| Formula | Symmetry | System | Method | Result | measured |
|---|---|---|---|---|---|
| InGa3O6 | R3, #146 | ε_[0001] = -1.2%, uniaxial | HSE06@PBE | calculated VBM–CBM gap 3.47 eV | In0.5Ga1.5O3 (alloy, monoclinic beta-Ga2O3 type (dominant), C2/m): band gap = 4.55 eV (film) |
| marcasite-type OsP2 | Pnnm, #58 | ε_[100] = +1%, uniaxial | LDA | V/N 14.6 Å³ per atom | unstrained OsP2 (Pnnm): volume = 14.45 Å³/atom (120 K, diffraction) |